YTlSe2 in P63/mmc by TASK → m<sub>h</sub>* (harmonic average over directions) 0.325 m_e
monoclinic ordered InGa<sub>0.5</sub>Al<sub>0.5</sub>Sb<sub>0.5</sub>As<sub>2.5</sub> in Cm, +1.5% [001] uniaxial strain by SevenNet-0 (machine-learned potential) → atomic volume 28 Å³ per atom
hexagonal LiRh in P-6m2 by DFT-HSE06 → DOS within ~0.2 eV of E<sub>F</sub> 0.548 states/eV per atom
monoclinic CsK<sub>2</sub>Co<sub>3</sub>Se<sub>6</sub> in C2/m by DD-RSH-CAM → calculated energy gap 2.0 eV
rhombohedral ordered Zr<sub>0.75</sub>Ti<sub>0.25</sub>S<sub>2</sub> in R-3m, 4 GPa by r2SCAN+D3(BJ) → volumetric strain -8.361 %
tetragonal ordered TaSi<sub>1.5</sub>Ge<sub>0.5</sub>C<sub>2</sub> in I-4m2, biaxially strained by -4.5% in the (110) plane, cell otherwise fixed by DFT (LDA) → DOS within ~0.2 eV of E<sub>F</sub> 0.518 states/eV per atom
zinc-blende GaN in F-43m, at 12 GPa by DFT-PBEsol → compression modulus 239 GPa; vs experiment: GaN (hexagonal, P63mc) at ambient pressure: bulk modulus 188 GPa
rhombohedral PtAl<sub>3</sub> in R-3m by DFT-HSE06 → atomic volume 16 Å³ per atom
tetragonal GeC in P4<sub>2</sub>/mnm by GFN1-xTB (tight binding) (remark: without LO-TO splitting) → highest phonon wavenumber at q = 0 (without LO–TO splitting) 700 1/cm
orthorhombic TaVNi<sub>6</sub> in Cmmm by BEEF-vdW → calculated energy gap 0.0 eV
orthorhombic PbCd<sub>3</sub>Se<sub>2</sub>Te<sub>2</sub> in Amm2 by DD-RSH-CAM → calculated minimum direct band gap 2.221 eV
HfNb2O7 in Pa-3, at 6 GPa by PET-MAD-S 1.6+D3(BJ) (machine-learned potential) → atomic volume 15 Å³ per atom
alpha-GeTe in R3m, +2.25% shear strain between [0001] and [1-100] by DFT-PBEsol → lowest zone-center optical phonon frequency (negative if imaginary) 70.07 1/cm
rhombohedral ordered Mg<sub>0.4</sub>Zn<sub>0.6</sub>S<sub>0.4</sub>Se<sub>0.6</sub> in R3m by DFT-PBEsol (remark: without LO-TO splitting) → highest phonon wavenumber at q = 0 (without LO–TO splitting) 374 1/cm
monoclinic ordered AuGaPSb<sub>0.5</sub>As<sub>0.5</sub> in P2 by DFT-HSE06 → atomic volume 23 Å³ per atom
RbBeP in P-6m2, on the lattice of RbBeAs by DFT-PBEsol → lowest zone-center optical phonon frequency (negative if imaginary) 97.32 1/cm
tetragonal ordered Hf<sub>0.5</sub>Zr<sub>0.5</sub>O<sub>2</sub> in P-4m2, +4.5% shear deformation between [001] and [110] by DFT-PBEsol → lowest zone-center optical phonon frequency (negative if imaginary) 104.3 1/cm, phonon thermal conductivity along the c-axis at room temperature 3.164 W/m-K
Ga4Te2SeS in R3m by PET-MAD-S 1.6+D3(BJ) (machine-learned potential) (remark: without LO-TO splitting) → highest phonon wavenumber at q = 0 (without LO–TO splitting) 310 1/cm
monoclinic ordered AgScS<sub>0.5</sub>Se<sub>1.5</sub> in C2 by SG4 → m<sub>h</sub>* (harmonic average over directions) 1.271 m_e, shear modulus (VRH average) 6.65 GPa, isotropic Young's modulus in the Voigt–Reuss–Hill (VRH) scheme 18.40 GPa, max. Γ phonon freq. (computed cell) 346.2 1/cm, VRH Poisson's ratio 0.384, longitudinal wave velocity of the polycrystalline aggregate 2.725 km s⁻¹
tetragonal LaNiP in I4<sub>1</sub>md, using the LaNiAs cell parameters by PBEsol+DMFT → maximum long-time d-shell magnetic moment in the paramagnetic phase 0.065 Bohr magnetons, maximum instantaneous local moment of a d shell 0.999 Bohr magnetons, quasiparticle mass renormalization 1.195
PdSi2P3 in Imm2, on the lattice of NiSi2P3 by DFT-r2SCAN → calculated energy gap 0.0 eV
SrZnO2 in P3121 by MACE-MPA-0 (machine-learned potential) → shear modulus (VRH average) 29.28 GPa, isotropic Young's modulus in the Voigt–Reuss–Hill (VRH) scheme 79.05 GPa, C<sub>11</sub> 132.2 GPa, C<sub>12</sub> 79.49 GPa, C<sub>13</sub> 63.46 GPa, C<sub>33</sub> 118.3 GPa
tetragonal Ti<sub>2</sub>Zn<sub>2</sub>NiCuAl<sub>2</sub> in P-4m2 by optB86b-vdW → DOS within ~0.2 eV of E<sub>F</sub> 0.513 states/eV per atom
tetragonal Si<sub>7</sub>C in I-42m, 7.5 GPa by GLLB-SC → calculated minimum direct band gap 0.663 eV
monoclinic ordered AgBSe<sub>0.5</sub>Te<sub>1.5</sub> in C2, (001) biaxial strain, ε = +3% by r2SCAN0 → calculated energy gap 2.6 eV
trigonal ordered In<sub>0.25</sub>Al<sub>0.75</sub>As<sub>0.5</sub>P<sub>0.5</sub> in P3m1 by DFT-HSE06 → heat of formation -0.6 eV per atom
orthorhombic Ga<sub>2</sub>Al<sub>2</sub>N<sub>3</sub>As in Cmm2 by DFT-r2SCAN (remark: without LO-TO splitting) → highest phonon wavenumber at q = 0 (without LO–TO splitting) 589 1/cm
eta-AuSn<sub>4</sub> in Ccce, +1.6% [001] uniaxial strain by PBEsol+D3(BJ) → atomic volume 24 Å³ per atom; vs experiment: unstrained AuSn4 (Aea2): volume 24.84 Å³/atom (diffraction)
trigonal InAl<sub>2</sub>AsP<sub>2</sub> in P3m1 by PBE0 → calculated energy gap 2.7 eV
rhombohedral Cd<sub>5</sub>Sn<sub>3</sub>Se<sub>8</sub> in R-3m, (0001) biaxial strain, ε = -1.5% by DFT (LDA) → DOS within ~0.4 eV of E<sub>F</sub> 0.142 states/eV per atom, E<sub>strain</sub> 3.272 meV/atom, half-trace of the in-plane stress tensor (compression negative) -1.508 GPa
cubic TaNiGa in F-43m, (001) biaxial strain, ε = +2% by PET-OMat-S (machine-learned potential) (remark: without LO-TO splitting) → highest phonon wavenumber at q = 0 (without LO–TO splitting) 255 1/cm
tetragonal TiAu<sub>4</sub> in I4/m, +0.75% [100] uniaxial strain by MACE-MPA-0 (machine-learned potential) (remark: without LO-TO splitting) → highest phonon wavenumber at q = 0 (without LO–TO splitting) 178 1/cm